Computed values

Calculations on WNbAlC [P3̄m1] with PET-OMat-S (machine-learned potential) yield a frequency of the lowest Γ-point optical mode (negative values denote imaginary frequencies) of 66.74 cm^-1.
Calculations on In4GaP3Sb2 [Cm] with PET-OMat-S+D3(BJ) (machine-learned potential) yield a formation energy of -0.1 eV per atom.
With PW91, we obtain for wurtzite InN [P63mc] an atomic volume of 16 Å3/atom. Experimentally, InN (P63mc) has a volume of 15.39 Å³/atom (diffraction).
Calculations on LiPdGa₆ [P4/mmm] with MS2 yield a near-Fermi-level density of states (DOS, window half-width ≈ 0.2 eV) of 0.271 states/eV per atom.
With LDA, we obtain for Rh [Fm3̄m] (P = 3 GPa) an atomic volume of 13 Å3/atom. When Rh (Fm-3m) at ambient pressure is measured, the volume is 13.75 Å³/atom (diffraction).
With r2SCAN+D3(BJ), we obtain for BNbO4 [I41/amd] a formation energy of -2.8 eV per atom.
Calculations on β-BiI (+1.5% isotropic strain within the (001) plane) with PBE+D3(BJ) yield an atomic volume of 40 Å3/atom. As measured, unstrained BiI (C2/m) has a volume of 39.78 Å³/atom (diffraction).
With PBEsol, we obtain for Ca₆PBiCl₆ [P4/mmm] a hole effective mass mh* harmonically averaged over directions of 0.347 m_e.
Calculations on Ge7C [Amm2] with PBEsol yield a near-Fermi-level density of states (DOS, window half-width ≈ 0.2 eV) of 0.136 states/eV per atom.
Calculations on Fe₂Pt₃Ni₃ [P4̄m2] with vdW-DF-cx yield a calculated band gap of 0.0 eV.
Calculations on BaZrAu4Al4 [P4mm] with PET-OMat-S (machine-learned potential) yield a formation energy of -0.5 eV per atom.
Calculations on LiAl₃ [I4/mmm] with PBE yield a bulk modulus B0 of 62 GPa.